(101)-oriented AlGaSe4Sr surface (P4/nbm), 4.8 Å film; DFT-HSE06; avg. NN distance rNN: 2.486 Å; film thickness (nucleus to nucleus): 3.242 Å; minimum atomic pair distance r_min: 2.358 Å
CeRh2Si2 (I4/mmm); DFT-r2SCAN; density of states within about 0.4 eV of the Fermi energy: 0.874 states/eV per atom; spin polarization near the Fermi level: 38.10 %; max. atomic spin moment ms: 0.740 Bohr magnetons; vs expt.: ordered moment 1.5 μB (for Ce, elastic neutron scattering)
argutite (germanium(IV) oxide), Pb-on-Ge substitution, 25% Pb; DD-r2SCANH+SOC; calculated widest DOS gap near the Fermi level EF: 3.667 eV; calculated highest occupied to lowest unoccupied eigenvalue gap: 3.667 eV; vs expt.: undoped GeO2 (rutile, P42/mnm): band gap 4.6 eV
HfPd3SeTe7 (P3m1), Br-on-Te substitution (site 2 of 7), 1 in 21; optB88-vdW; density of states within about 0.4 eV of the Fermi energy: 0.429 states/eV per atom
Zr4InSiC2 (P-6m2), (11-20) surface, 8.3 Å film; DFT-HSE06; density of states within about 0.2 eV of the Fermi energy: 0.483 states/eV per atom
Cu2Rh (P-3m1), Co-on-Rh substitution, 1 in 9; HSEsol; density of states within about 0.4 eV of the Fermi energy: 0.357 states/eV per atom; spin polarization near the Fermi level: -16.78 %; total magnetization of the cell: 4.026 Bohr magnetons; max. atomic spin moment ms: 2.283 Bohr magnetons
AlCu2Ta (P4mm); SevenNet-l3i5 (machine-learned potential); lowest zone-centre optic mode frequency (negative when imaginary): 112.6 1/cm
Ga5In2P7 (Cm), Si-on-Ga substitution (site 1 of 5), 1 in 10; DFT-r2SCAN; cell length a: 13.02 Å; b-axis lattice constant: 3.981 Å; c lattice constant: 11.73 Å; average distance from the dopant site to its 4 nearest neighbors: 2.290 Å; relative change in volume per atom: -0.476 %
CaGa4O7 (C2/c), Rh-on-Ga substitution (site 2 of 2), 1 in 8; MS-PBEl (remark: doubtful: it includes the strain energy of another functional's geometry); energy of substitution: 5.18 eV
(010)-oriented AuPd5 surface (Cmmm), 11.7 Å film; DFT-r2SCAN; density of states within about 0.2 eV of the Fermi energy: 1.577 states/eV per atom
MgLa2MnC (P4/mmm), Ge substituting for C, 1 in 6; DFT-r2SCAN; energy of substitution: 0.20 eV
(001)-oriented C3Hf2V2 surface (C2/m), 14.9 Å film; DFT-r2SCAN; density of states within about 0.2 eV of the Fermi energy: 0.406 states/eV per atom; spin polarization near the Fermi level: 31.90 %; max. atomic spin moment ms: 1.262 Bohr magnetons
Sc2SrTe4 (P21/m), Cl-on-Te substitution (next to 3 Sc), 1 in 16; DFT-r2SCAN (remark: doubtful); total magnetization of the cell: 0.111 Bohr magnetons; max. atomic spin moment ms: 0.028 Bohr magnetons
Ba2Cd (I4/mmm), (110) surface, 17.8 Å film; DFT-r2SCAN; avg. NN distance rNN: 3.543 Å; film thickness (nucleus to nucleus): 15.14 Å; minimum atomic pair distance r_min: 3.501 Å
(11-20)-oriented CuOSSc surface (R-3m), 9.0 Å film; r2SCAN+rVV10; ionisation energy: 4.95 eV
Mo2NbV5 (I4/mmm), neutral Nb on the vanadium site (next to 8 V), 32-atom cell, from the pure elements; DFT-HSE06 (remark: doubtful: it includes the strain energy of another functional's geometry); defect formation energy: -0.05 eV
(100)-oriented Mn2O8WZr surface (Cmmm), 9.7 Å film; DFT-r2SCAN (remark: not the ground state); electron work function: 5.83 eV
tetragonal zirconium oxide sulfide (P4/nmm); DFT-PBEsol; calculated widest DOS gap near the Fermi level EF: 0.611 eV; calculated highest occupied to lowest unoccupied eigenvalue gap: 0.611 eV
La4O12Ti3 (R-3), Y-on-La substitution (6-fold site), 1 in 12; DFT-HSE06; calculated widest DOS gap near the Fermi level EF: 4.643 eV; calculated highest occupied to lowest unoccupied eigenvalue gap: 4.643 eV; vs expt.: undoped La4O12Ti3 (R-3): band gap 3.95 eV (powder, diffuse reflectance onset)
Bi4La3LuO4S8 (I4mm); rev-vdW-DF2; ΔEf: -1.90 eV atom⁻¹
S4Sc3 (Cmmm); DFT-r2SCAN; ΔEf: -2.22 eV atom⁻¹
Ti2Al5 (C2/m), (100) surface, 5.7 Å film; DFT-HSE06 (remark: doubtful: it includes the strain energy of another functional's geometry); γ_surf: 1.98 J m-2
Ag2Se2SiTe2Zn (Fmm2); BEEF-vdW; volume: 28.6 Å3/atom
Cu2GeO3 (Cc); DFT-HSE06; ΔEf: -0.97 eV atom⁻¹